Computed values

Task: estimate the DFT (PBEsol) result for ordered Ga<sub>0.75</sub>Al<sub>0.25</sub>As<sub>0.25</sub>P<sub>0.5</sub>Sb<sub>0.25</sub> in Aem2.
Answer: average volume per atom 22.7 A^3/atom

Task: estimate the DFT (PBE) result for ZrTi<sub>2</sub>Ba<sub>3</sub>O<sub>9</sub> in Cmmm (-0.8% biaxial strain in the (001) plane).
Answer: average volume per atom 13.6 A^3/atom

Q: What does PET-OMat-S (machine-learned potential) give for O3-ScNaO<sub>2</sub> in R-3m (+4.5% biaxial strain in the (0001) plane)?
A: The average volume per atom is 12.9 A^3/atom.
Experimentally, unstrained ScNaO2 (R-3m) has a volume of 11.77 Å³/atom (diffraction).

Task: estimate the PBEsol+D3 result for ordered GaP<sub>0.5</sub>As<sub>0.5</sub> in Cm (+3% uniaxial strain along [100]).
Answer: average volume per atom 21.7 A^3/atom

Task: estimate the DFT (r2SCAN) result for In4NPAs2 in I-4.
Answer: average volume per atom 24.0 A^3/atom

Task: estimate the DFT (r2SCAN) result for Zn<sub>2</sub>Mg<sub>5</sub>O<sub>7</sub> in C2/m (+1.5% uniaxial strain along [010]).
Answer: average volume per atom 9.5 A^3/atom

Q: What does DFT (r2SCAN) give for ordered Hf<sub>0.5</sub>Ti<sub>0.5</sub>TaO<sub>4</sub> in Pm (at 8 GPa)?
A: The average volume per atom is 11.4 A^3/atom.

Q: What does PET-MAD-S 1.6 (machine-learned potential) give for WTa<sub>2</sub>CN<sub>2</sub> in Amm2 (+0.8% biaxial strain in the (100) plane)?
A: The average volume per atom is 10.9 A^3/atom.

Task: estimate the PBE+rVV10L result for cubic SrTiO3 in Pm-3m.
Answer: average volume per atom 12.1 A^3/atom
Experiment gives SrTiO3 (Pm-3m) a volume of 11.85 Å³/atom (diffraction).

Q: What does Tersoff (force field) give for Ge5Si in Imm2 (-0.5% biaxial strain in the (001) plane)?
A: The average volume per atom is 22.0 A^3/atom.

Task: estimate the MACE-MPA-0 (machine-learned potential) result for Cu2ZnSnS4 in I-42m.
Answer: average volume per atom 20.4 A^3/atom
Experiment gives Cu2ZnSnS4 (I-4) a volume of 20.02 Å³/atom (293 K, diffraction).

Q: What does DFT (PBE) give for ordered Zn<sub>0.5</sub>Cd<sub>0.5</sub>Co<sub>2</sub>O<sub>4</sub> in F-43m?
A: The average volume per atom is 10.2 A^3/atom.